Computed values

| Crystal | Symmetry | Functional | Atomic volume [Å³ per atom] | experiment |
|---|---|---|---|---|
| Y2CoMnO6 | P21/c | r²SCAN+U | 11 | - |
| Ba2PdH6 | Cmce | r2SCAN meta-GGA | 14 | - |
| Cr₂O₅ (dichromium pentoxide) | #1 | r²SCAN+U | 17 | - |
| MgBe₂Se₃ | #36 | r²SCAN+rVV10 | 20 | - |
| RaLaMn2O5 | Pmc21 | r2SCAN meta-GGA | 14 | - |
| Ni6P | Cmcm | DFT (PBE) | 11 | - |
| Cs3LaCl6 | P21/c | DFT (PBE) | 42 | - |
| Ba₃VO₃(BO₃) | #147 | r²SCAN+U | 18 | - |
| CeMo₂O₇ | #11 | r²SCAN+U | 13 | - |
| ZrCuSiAs | #129 | r2SCAN meta-GGA | 16 | - |
| NpCoSi2 | Cmcm | DFT (PBE) | 16 | - |
| Ta₄CN₃ | #221 | r2SCAN meta-GGA | 11 | - |
| SrFe₂Ge₂ | #139 | DFT (PBE) | 19 | - |
| Ba₅PtTlGe | #69 | DFT (PBE) | 40 | - |
| Ti6RhSb | Pm-3 | DFT (PBE) | 17 | - |
| LiMnCl₃ | #148 | r²SCAN+U | 21 | - |
| Cs3SrTlSn3 | Cc | r2SCAN meta-GGA | 45 | - |
| Fe₃₆B₁₁ | #6 | r2SCAN meta-GGA | 10 | - |
| CrPO₄ (chromium orthophosphate) | #65 | r²SCAN+U | 9 | CrPO4 (Imma): volume = 11.74 Å³/atom (diffraction) |
| NaBaCeBiO₆ | #216 | r2SCAN meta-GGA | 16 | - |
| NaNO₂ (sodium nitrite) | #44 | r²SCANh | 13 | volume = 13.92 Å³/atom (diffraction) |
| Hf₅Al₃ | #193 | r2SCAN meta-GGA | 20 | - |
| KTaF₆ (potassium hexafluorotantalate(V)) | #148 | HSE06 hybrid DFT | 17 | - |
| Pb2NiTeO6 | R-3 | r²SCAN+U | 13 | - |